C2O6Ta (space group P-3, #147) was studied in r2SCAN+rVV10, where its volume equals 17.6 Å³ per atom.
Within r²SCAN, CMn6V3 (space group I4/mmm, #139) (no spin) is found to have a volume of 10.8 Å³ per atom.
When O3PRb (P21/c) is measured, the volume is 16.50 Å³/atom (diffraction). O3PRb (space group P2_1/c, #14) was studied in r²SCAN, where its volume equals 16.6 Å³ per atom.
Within r²SCAN, Sc3Si2 (space group P4/mbm, #127) is found to have a volume of 19.4 Å³ per atom.
Within r2SCAN+U, Cu3Fe2W2O12 (space group Pn-3) is found to have a volume of 10.7 Å³ per atom.
Within r²SCAN, SrInRuO5 (space group C2/m) is found to have a volume of 12.9 Å³ per atom.
Within r2SCAN+rVV10, NPTi2 (space group P4/nmm, #129) is found to have a volume of 13.3 Å³ per atom.
In experiments on MnO3Sn (R-3), the volume is 12.02 Å³/atom (diffraction). Within r2SCAN+U, LiNbO3-type MnO3Sn is found to have a volume of 11.8 Å³ per atom.
Within r²SCAN, Lu2O5Sr2 (space group Pbam, #55) (no spin) is found to have a volume of 14.9 Å³ per atom.
Within GGA-PBEsol, CoRhSr2 (space group R3m, #160) is found to have a volume of 29.4 Å³ per atom.
Within HSE, La2O9Tc3 (space group Pmma, #51) is found to have a volume of 12.9 Å³ per atom.
Within r²SCAN, In2MgN4Sr2 (space group C2/m, #12) is found to have a volume of 16.5 Å³ per atom.
Mg3N3Sc (space group Pmma, #51) was studied in r²SCAN, where its volume equals 12.7 Å³ per atom.
Within r2SCAN+U, F6Mn2V (space group P-31m, #162) is found to have a volume of 12.6 Å³ per atom.
Within r²SCAN, N2Zn3 (space group R-3m, #166) (no spin) is found to have a volume of 12.9 Å³ per atom.
Within r2SCAN+rVV10, MgRu2Se5 (space group Pmn2_1, #31) is found to have a volume of 19.0 Å³ per atom.